Simulation summary

Task: estimate the r2SCANh result for Sr(NO3)2 [Pa-3, no. 205] (remark: of the electrons alone, at long wavelengths).
Answer: refractive index 1.55 and birefringence 0.000
In the lab, Sr(NO3)2 (Pa-3) shows a refractive index of 1.588 (single crystal, at 589 nm, 298 K).

Q: What does BLYP give for BaNd2ZnO5 [I4/mcm, no. 140] (remark: of the electrons alone, at long wavelengths)?
A: The refractive index is 2.15 and the birefringence is 0.0169.

Q: What does HSE06 hybrid DFT give for stibnite Sb2S3 [Pnma] (remark: of the electrons alone, at long wavelengths)?
A: The refractive index is 3.00 and the birefringence is 0.944.
Experiment gives it a refractive index of 4.49 (stibnite, single crystal, at 589 nm, smaller of two measured principal indices) and a size of the birefringence of 0.37 (stibnite, single crystal, at 431 nm, difference of two measured principal indices).

Task: estimate the PBE0 result for HgSb4S8 [C2/c] (remark: of the electrons alone, at long wavelengths).
Answer: refractive index 2.63 and birefringence 0.371

Q: What does DFT-LDA give for orthorhombic GdScO3 (remark: of the electrons alone, at long wavelengths)?
A: The refractive index is 2.26 and the birefringence is 0.0638.
In experiments on GdScO3 (Pnma), the refractive index is 2.17 (film, ellipsometry at 400 nm).

Task: estimate the DFT (PBEsol) result for rock-salt KBr [Fm-3m] (on the r2SCAN+rVV10 structure) (remark: on the structure from r²SCAN+rVV10, of the electrons alone, at long wavelengths).
Answer: refractive index 1.62 and birefringence 0.000
Experimentally, it has a refractive index of 1.537 (at 2700 nm).